Computed values

Pb₂ZrTiO₆ (P4mm) by LDA+U (remark: doubtful: it relaxed to a cell whose proportions differ from the given one's by over 8%) → computed electronic band gap 2.0 eV
Al₂NP (P3m1) by r²SCAN → GH 68.37 GPa, E_VRH 173.0 GPa, elastic constant C11 210.6 GPa, elastic constant C12 76.05 GPa, elastic constant C13 65.17 GPa, elastic constant C33 278.0 GPa
Si₂GeO₆ (C222), ε_biax = +1% in the (001) plane by PBE → effective mass of electrons 0.54 m_e
Pb₃HfSn₂O₉ (Cmmm) by MACE-MPA-0 (machine-learned potential) → heat of formation -1.9 eV per atom
ordered Zr₀.₅Ti₀.₅O₂ (F4̄3m) by PBEsol → static dielectric constant 6 [measured: Zr0.5Ti0.5O2 (Pbcn): static permittivity 39 (ceramic)]
rhombohedral CdTiO₃, ε_biax = +2% in the (0001) plane by MACE-MPA-0 (machine-learned potential) → volume per atom 13 A^3/atom [measured: unstrained CdTiO3 (R-3): volume 11.85 Å³/atom (diffraction)]
SnZnS2 (Pm) by LDA → lowest ω_opt(Γ) (< 0 if imaginary) 57.26 cm-1
Ca2BiNbO6 (Pmm2) by PBE (remark: doubtful) → effective mass of electrons 2.31 m_e
SiO₂ (P6₂22), +3% [0001] uniaxial strain by GW (G0W0 from PBE) → computed lowest direct band-gap energy E_dir 8.766 eV [measured: unstrained SiO2 (P42/mnm): optical gap 8.75 eV (single crystal, 290 K, optical absorption threshold)]
CoIr₂ (P3̄m1), ε_biax = +3% in the (0001) plane by r²SCAN → net magnetic moment μ 0.6 μB/atom
zinc-blende BP by PBEsol → volume per atom 12 A^3/atom [measured: volume 11.77 Å³/atom (diffraction)]
MoVS₂Se₂ (P3m1), ε_biax = +1.5% in the (0001) plane by PBE+D3(BJ) → strain component in the direction normal to (0001) -0.656 %
Li₂TeO₃ (Cc), ε_biax = -0.5% in the (100) plane by PET-OMat-S (machine-learned potential) → volume per atom 13 A^3/atom [measured: unstrained Li2TeO3 (C2/m): volume 27.53 Å³/atom (diffraction)]
Ba₂ZrTiO₆ (Fm3̄m), -1% [110] uniaxial strain by rev-vdW-DF2 → hole effective mass (harmonic mean over directions) 1.140 m_e
Fe2PtNi5 (P4/mmm), -0.5% uniaxial strain along [001] by PBEsol → volume per atom 11 A^3/atom
NiSBr (Pmmn) by rev-vdW-DF2 → density 4.738 g/cm^3, average nearest-neighbour interatomic distance 2.294 angstrom, a-axis lattice constant 3.369 angstrom, unit-cell parameter b 4.726 angstrom, unit-cell parameter c 7.513 angstrom, mean distance d_avg of the 6 nearest atoms from the Ni site 2.343 angstrom
GeGa2Te4, sheet by PW91 → density of states within about 0.2 eV of the Fermi energy 0.250 states/eV per atom
WMoSe4, sheet by LDA → E_vac − E_CBM 3.9 eV
MgCdZn₂Te₄ (Pm) by PBEsol → effective mass of electrons 0.09 m_e
MoRhIr₂ (P3m1) by PBEsol → volume per atom 14 A^3/atom
NaAgCl2 (R-3m) by PET-OMat-S (machine-learned potential) → elastic constant C44 7.28 GPa, Poisson's ratio (Voigt–Reuss–Hill average) 0.378, vL (polycrystal) 3.412 km/s, isotropic aggregate VS 1.512 km/s, Debye temperature from elastic wave velocities 179.6 K
Fe₄TeSeO₁₂ (Cmmm) by HSEsol → largest atomic spin magnetic moment 0.889 μ_B
WReS2Se2 (P3m1) by PBE+D3(BJ) → density 8.939 g/cm^3, average nearest-neighbour interatomic distance 2.443 angstrom, a-axis lattice constant 3.188 angstrom, unit-cell parameter c 12.50 angstrom, mean distance d_avg of the 6 nearest atoms from the W site 2.469 angstrom
PtS₂ (P3̄m1) by r²SCAN+rVV10 (remark: doubtful: it relaxed to a cell whose proportions differ from the given one's by over 8%) → computed electronic band gap 0.9 eV [measured: band gap 0.95 eV (layer-type structure)]
HgSnBr₆, two-dimensional structure by PBE+D3(BJ) → valence band maximum below the vacuum level 6.7 eV
L11 NiCu, at p = 1.5 GPa by PBEsol → a-axis lattice constant 2.466 angstrom, unit-cell parameter c 12.16 angstrom, density 9.505 g/cm^3, average nearest-neighbour interatomic distance 2.466 angstrom, shortest center-to-vertex distance in the Cu coordination polyhedron 2.466 angstrom, maximum first-shell Cu–neighbour separation r_max 2.477 angstrom
Ga₃AsSb₂ (P3m1), ε_biax = +1% in the (0001) plane by PBE+D3 (remark: doubtful) → density of states within about 0.2 eV of the Fermi energy 0.047 states/eV per atom
Pb₇S₂Se₅ (Immm) by PBE → heat of formation -0.6 eV per atom
spinel CdIn₂Se₄ (Fd3̄m) by PBEsol → density 5.923 g/cm^3, average nearest-neighbour interatomic distance 2.674 angstrom, a-axis lattice constant 11.38 angstrom, mean distance d_avg of the 6 nearest atoms from the In site 2.746 angstrom [measured: CdIn2Se4 (tetragonal pseudocubic, P-42m): density 5.54 g/cm³]
Mo₄GaAlC₂ (P6̄m2) by MACE-MPA-0 (machine-learned potential) → elastic constant C44 94.30 GPa, Poisson's ratio (Voigt–Reuss–Hill average) 0.290, vL (polycrystal) 6.167 km/s, isotropic aggregate VS 3.353 km/s, Debye temperature from elastic wave velocities 470.5 K
ordered Mg₀.₅Zn₀.₅O (C2/m) by PBE0 → computed lowest direct band-gap energy E_dir 4.596 eV [measured: Mg0.5Zn0.5O (alloy, P63mc): band gap 4.5 eV (film)]
LiAgF₂ (Cm), -2.4% [100] uniaxial strain by PBEsol → volume per atom 11 A^3/atom